r2SCAN meta-GGA gives ordered Hf<sub>0.25</sub>Ti<sub>0.75</sub>Si in Pm, monoclinic (-2% biaxial strain in the (001) plane) a density of states within about 0.2 eV of the Fermi level of 0.272 states/eV per atom, an energy relative to the unstrained cell of 12.34 meV/atom and a mean in-plane stress, positive in tension of -6.296 GPa.
optB88-vdW predicts that Hf<sub>3</sub>NbO<sub>8</sub> in Pmm2, orthorhombic (-2.25% uniaxial strain along [001], other dimensions held) (remark: doubtful) has a density of states within about 0.4 eV of the Fermi level of 0.307 states/eV per atom.
Measurements on AlF3 (R-3c) find a volume of 10.92 Å³/atom (diffraction). DFT (PBE) predicts that ReO3-type aluminum fluoride (started as R32) has a volume of 12.1 Å³ per atom.
r2SCAN meta-GGA predicts that Cl<sub>6</sub>Cs<sub>2</sub>CuIn in Fm-3m, cubic has a volume of 26.7 Å³ per atom.
MACE-MPA-0 (machine-learned potential) predicts that Hf<sub>3</sub>O<sub>8</sub>Si in Immm, orthorhombic has a volume of 11.5 Å³ per atom.
Experimentally, AlAs (zincblende, F-43m) has a bulk modulus of 74 GPa. r2SCAN meta-GGA gives SC16 aluminum arsenide a bulk modulus of 74 GPa.
PBE+D3(BJ) predicts that ordered MoS<sub>0.75</sub>Se<sub>1.25</sub> in Pm, monoclinic (+1% uniaxial strain along [100]) has a hole mass (harmonic mean over directions) of 0.836 m_e, an energy relative to the unstrained cell of 1.011 meV/atom and a uniaxial stress, positive in tension of 1.828 GPa.
rSCAN predicts that cotunnite hafnium oxide (at 4.5 GPa) has a mean electron mass of 0.83 electron masses.
DFT-LDA predicts that CuSScTe in Pmm2, orthorhombic (remark: doubtful: it includes the strain energy of another functional's geometry) has an energy of formation of -0.99 eV per atom.
When CoFe (Pm-3m) is measured, the ordered moment is 3.05 μB (ordered CsCl type, for Fe, approximate). DFT (PBE) gives B2 CoFe in Pm-3m a density of states within about 0.2 eV of the Fermi level of 0.683 states/eV per atom, a mean Fermi velocity of 4.018 10⁵ m/s, a spin polarisation near the Fermi level of -54.87 % and a largest spin moment on one atom of 2.800 μB.
When RuNb (Pm-3m) is measured, the volume is 16.14 Å³/atom (diffraction). SevenNet-l3i5 (machine-learned potential) predicts that B2 RuNb in Pm-3m has a volume of 16.2 Å³ per atom.
TPSS gives wurtzite-derived zinc silicon nitride a mean electron mass of 0.34 electron masses.
DFT (PBE) gives LaMnGa2 in P4/mmm (remark: doubtful: it includes the strain energy of another functional's geometry) an energy of formation of -0.22 eV per atom.
Measurements on VN (Fm-3m) find a Debye temperature of 527 K (NaCl type, 298 K, diffraction, X-ray Debye-Waller factors). Measurements on VN (Fm-3m) find a Poisson's ratio of 0.256 (film, VRH average of measured elastic constants). revPBE predicts that cubic vanadium nitride has a Poisson's ratio (Hill average) of 0.280, a longitudinal speed of sound in a polycrystal of 9.159 km/s, a transverse speed of sound in a polycrystal of 5.066 km/s and an elastic Debye temperature of 812.7 K.
vdW-DF-cx gives F<sub>6</sub>ScV in P-31m, trigonal a volume of 14.6 Å³ per atom.
In experiments on unstrained LaOF (P4/nmm), the volume is 16.32 Å³/atom (diffraction). MACE-MPA-0 (machine-learned potential) gives tetragonal lanthanum oxyfluoride in P4/nmm, tetragonal (-3.6% uniaxial strain along [110]) a volume of 16.1 Å³ per atom.